First-principles data

cadmium selenide (P42/mnm, tetragonal), +3% (100) biaxial strain
functional: HSE
volume: 31 Å^3/atom
lab value: unstrained CdSe (P63mc): volume 28.05 Å³/atom (diffraction)

Cd2Ge3O8 (C2/m, monoclinic), [100] axis strained uniaxially by +2.4%
functional: CHGNet 0.3.0 (machine-learned potential)
volume: 12 Å^3/atom